At the r2SCAN meta-GGA level, NaSb3F10 (space group P6_3, #173) shows a cell volume per atom of 16.0 Å³ per atom. Experiment gives it a volume of 16.14 Å³/atom (diffraction).
According to r²SCAN+rVV10, NbS2Cl2 (space group Cm) has a net spin moment of 0.00 μB/atom.
According to DFT (PBE), YIr4Cd (space group F-43m, #216) has a formation energy per atom of -0.36 eV atom⁻¹.
At the r²SCAN+rVV10 level, rhombohedral NiSe shows a calculated density of 7.26 g/cm^3, a cohesive energy of 4.15 eV atom⁻¹ and a density of states at the Fermi energy of 0.42 per eV per atom. As measured, NiSe (R3m) has a density of 7.22 g/cm³ (mäkinenite (γ), calculated from X-ray cell). As measured, NiSe (phase not stated) has a cohesive energy of 728 kJ/mol (heats of formation).
According to r²SCAN+rVV10, Cs2MnGeCl6 (space group Amm2, #38) has a net spin moment of 0.00 μB/atom.
According to an independent-particle absorption spectrum (r²SCAN+rVV10, shifted to HSE06's gap), Hg3Sb2O2F8 (space group P-1, #2) has a Δn at 589 nm of 3.051, a n at 589 nm of 3.15 and a theoretical absorption onset relative to the band gap of 0.01 eV.
At the anisotropic Eliashberg theory in PBEsol level, LiMg2Zr (space group P-6m2, #187) shows an anisotropic Eliashberg Tc of 3.9 K.
At the rev-vdW-DF2 level, HfIrTe (space group F-43m, #216) shows a cell volume per atom of 21.9 Å³ per atom.
At the r2SCAN meta-GGA level, AcGaO3 (space group Pm-3m, #221) shows a net spin moment of 0.00 μB/atom.
At the HSE06 hybrid DFT level, Hg2NI (space group Fd-3m, #227) shows a theoretical direct gap Eg^dir of 2.18 eV.
At the r²SCAN+U level, Li3CrO2F2 (space group R-3m) shows a formation energy per atom of -2.79 eV atom⁻¹.
At the r2SCAN meta-GGA level, K2PbP4O12 (space group I-4, #82) shows a formation energy per atom of -2.34 eV atom⁻¹.
According to r2SCAN meta-GGA, RbIn2Ga2P2 (space group Immm, #71) has a cell volume per atom of 27.4 Å³ per atom.
At the r²SCAN+rVV10 level, CdIn4I6 (space group P4/mnc) shows a cell volume per atom of 35.5 Å³ per atom. In the lab, it shows a volume of 36.39 Å³/atom (diffraction).
At the DFT (PBEsol) level, PdPtIn2 (space group Fm-3m, #225) shows a net spin moment of 0.00 μB/atom.
According to PBEsol with the coupling to phonons, ScZn2 (space group P6_3/mmc, #194) has a γ of 10.67 mJ/(mol K²).
According to HSE06 hybrid DFT, PtO2 (space group Fd-3m, #227) has a theoretical direct gap Eg^dir of 3.54 eV.
At the r²SCAN+rVV10 level, KAsS2 (space group Cc, #9) shows a calculated density of 2.64 g/cm^3 and a cohesive energy of 3.29 eV atom⁻¹.
According to HSE06 hybrid DFT, CsScO2 (space group P6_3/mmc, #194) has a theoretical direct gap Eg^dir of 4.39 eV, a calculated density of 5.44 g/cm^3 and a formation energy ΔEcp relative to the most competing phases of 145 meV/atom.
According to derived from a calculation of masses (PBEsol's bands fitted to HSE06's, without spin-orbit coupling), SrBe2As2 (space group P-3m1) has a limited electron density-of-states effective mass (HSE06) of 1.34 m_e.
According to r²SCAN+rVV10, PbI2 (space group Pmmn, #59) (remark: without LO-TO splitting) has a top zone-centre optical mode of 125 cm-1. When PbI2 (P-3m1) is measured, the highest zone-centre phonon is 93.97 cm⁻¹ (film, Raman spectroscopy).
According to r2SCAN meta-GGA, Li3PbSn2 (space group P4/mmm, #123) has a calculated density of 6.01 g/cm^3, a formation energy ΔEcp relative to the most competing phases of 16 meV/atom, a cohesive energy of 2.66 eV atom⁻¹ and a density of states at the Fermi energy of 0.32 per eV per atom.
At the r²SCAN+rVV10 level, Ba2ZnBr2Cl4 (space group I4/mmm) shows a net spin moment of 0.00 μB/atom.
According to vdW-DF3-opt2, Y2IrBr2 (space group P6_3/mmc, #194) has a formation energy per atom of -1.31 eV atom⁻¹.
At the r2SCAN meta-GGA level, InGaS2 (space group P6_3mc, #186) shows a maximum eigenvalue of the hole effective-mass tensor of 3.42 m_e, an energy separation to the next band at the valence band maximum of 0.93 eV, a minimum CB to CB+1 separation ΔE_min around the CBM of 0.39 eV and a minimum splitting between the top two valence bands near the VBM of 0.70 eV.
At the r²SCAN+rVV10, from the Fermi surface level, Ho2CuSb4 (space group Amm2, #38) shows a ⟨ωp⟩ of 4.11 eV.
At the r2SCAN meta-GGA level, Pd2CuH2 (space group I4/mmm, #139) shows a net spin moment of 0.00 μB/atom.
According to DFT (PBEsol), ErInTe2 (space group R-3m, #166) has a PBEsol temperature derivative of pressure at constant volume and 300 K of 1.98 MPa/K and an adiabatic compression heating coefficient at 300 K calculated with PBEsol of 13.6 K/GPa.
According to r2SCAN meta-GGA, Li2RhH2 (space group I4/mmm, #139) has a cell volume per atom of 8.9 Å³ per atom.
At the HSE06 hybrid DFT level, RbHTe (space group P6_3mc, #186) shows a theoretical direct gap Eg^dir of 3.31 eV.
At the r2SCAN meta-GGA level, PtOsO4 (space group Cmmm, #65) shows a calculated density of 11.45 g/cm^3, a cohesive energy of 5.04 eV atom⁻¹ and a density of states at the Fermi energy of 0.388 per eV per atom.
At the r²SCAN+rVV10 level, Cs2S3O6 (space group C2/c, #15) shows a formation energy per atom of -1.66 eV atom⁻¹.